Calculated properties

Si3 Sn1 [No. 44], uniaxial strain ε = +1.6% along [001] by r²SCAN+rVV10 → total energy per atom referenced to zero strain 2.534 meV/atom, uniaxial stress (tension positive) 2.188 GPa
Ni1 Pt2 W1 [No. 139] by PBEsol+DMFT → highest long-lived on-site d-electron moment in the paramagnetic (PM) phase 0.059 μ_B, highest instantaneous on-site magnetic moment of the d electrons 1.025 μ_B, effective mass enhancement 1.095
Ga5AlP2As4 [R3] by HSE06 hybrid DFT → calculated energy band gap 1.64 eV
Ba3Lu4O9 [R32], +1.8% shear strain between [11-20] and [1-100] by r2SCAN meta-GGA → calculated energy band gap 3.60 eV; vs expt.: unstrained Ba3Lu4O9 (R3): band gap = 5.64 eV (powder, diffuse reflectance)